Calculated properties

r2SCAN run on monoclinic rubidium disilicate (Rb2Si2O5) (space group C2/c, no. 15) finished: average volume per atom = 17.5 Å³ per atom
r2SCAN run on orthorhombic SrIrSi (space group Cmce, no. 64) finished: average volume per atom = 24.2 Å³ per atom
r2SCAN run on orthorhombic Sc9Se2 (space group Cmc2_1, no. 36) finished: average volume per atom = 22.2 Å³ per atom
r2SCAN run on Y3Au2Al9 (space group Immm) finished: average volume per atom = 19.1 Å³ per atom
r2SCAN+U run on hexagonal KBe3VF9 (space group P-6c2, no. 188) finished: average volume per atom = 13.2 Å³ per atom
r2SCAN run on orthorhombic Sr2ZnSnS5 (space group Cmc2_1, no. 36) finished: average volume per atom = 23.3 Å³ per atom
r2SCAN run on cubic BaSrMgWO6 (space group F-43m, no. 216) finished: average volume per atom = 12.9 Å³ per atom
r2SCAN run on hexagonal SrCuZn (space group P-6m2, no. 187) finished: average volume per atom = 23.6 Å³ per atom
r2SCAN run on PdPt2B (space group Pnma) finished: average volume per atom = 13.2 Å³ per atom
r2SCAN+rVV10 run on Rb3ZrTe3 (space group C2/m) finished: average volume per atom = 43.1 Å³ per atom
r2SCAN+U+rVV10 run on tetragonal K4VCl6 (space group P4/mnc, no. 128) finished: average volume per atom = 26.9 Å³ per atom
r2SCAN+U run on monoclinic MoP2O7 (space group P2_1/c, no. 14) finished: average volume per atom = 13.6 Å³ per atom [expt.: MoP2O7 (Pa-3): volume 12.53 Å³/atom (diffraction)]